Simulation summary

According to r²SCAN, ScKS2 (R-3m, No. 166) has a mean atomic volume of 23.1 A^3/atom. Measurements on it find a volume of 22.76 Å³/atom (292 K, diffraction).

At the LDA+SOC level, CoCuAl2 (P4/mmm) (on the lattice of TiCuAl2) shows a magnetization M of 0.02 μB/atom.

At the HSE12s level, FeB-type HfSi (under biaxial strain of +0.5% in the (100) plane) shows a density of states within about 0.2 eV of the Fermi energy of 0.179 states/eV per atom, a strain energy per atom of 0.829 meV per atom and a direction-averaged in-plane stress σ_ip (positive for tension) of 1.498 GPa.

At the AM05 level, Sc3C2 (R-3c) shows a density of states within about 0.2 eV of the Fermi energy of 0.715 states/eV per atom.

At the r²SCAN0 level, MgCoMn3O8 (P63mc) (remark: not the ground state) shows a maximum local spin moment of 2.773 μB.

According to LDA, ordered Sc0.8In0.2N (I4/m, No. 87) (remark: doubtful: it includes the strain energy of another functional's geometry) has an E_form of -1.84 eV/atom.

At the PBEsol+DMFT level, TaRu5Si4 (P4/mmm, No. 123) shows a maximum dynamically screened moment of a d shell in the paramagnetic state of 0.070 μB, a largest instantaneous d-shell magnetic moment of 1.441 μB and a quasiparticle mass enhancement factor m*/m_b of 1.061.

At the GGA-PBEsol level, CdMg2S2Se (R3m) shows a bulk modulus K of 54 GPa.